Calculated properties

According to PBEsol, AlTaO4 (P2/c) has a ΔHf of -3.03 eV per atom.
According to PBEsol, Zr3HfO8 (Pmm2, orthorhombic) (biaxial ε∥ = -1%, (100) plane) has a first-shell Zr bond distance (max.) of 2.088 angstrom and a lattice strain perpendicular to the (100) planes of 0.798 %.
At the PBE level, PbZrO2Se (P4mm) (+1% biaxial strain in the (100) plane) (remark: doubtful) shows an electron band mass of 0.53 m₀.
At the GW (G0W0@PBE) level, TaYO4 (P-4m2, tetragonal) (external pressure of 4.5 GPa) shows a computed lowest direct band-gap energy E_dir of 4.297 eV. As measured, TaYO4 (C2/c) at ambient pressure has a band gap of 5.0 eV (transmittance).
According to PBE+U, MoFe6Sr4O16 (Fmm2, orthorhombic) has an atomic volume of 18.8 Å³/atom.
According to PBEsol, Pt3Ge2 (Cmcm, orthorhombic) (ε_[010] = +1.2%, uniaxial) has a first-shell Pt bond distance (max.) of 2.942 angstrom and an average lateral strain of -0.467 %.
At the GFN1-xTB (tight binding) level, WMo3S5Se3 (Cm) (+1.5% biaxial strain in the (100) plane) shows a computed lowest direct band-gap energy E_dir of 1.271 eV.
According to PBEsol, TaNbO5 (P2/m) has an atomic volume of 13.8 Å³/atom.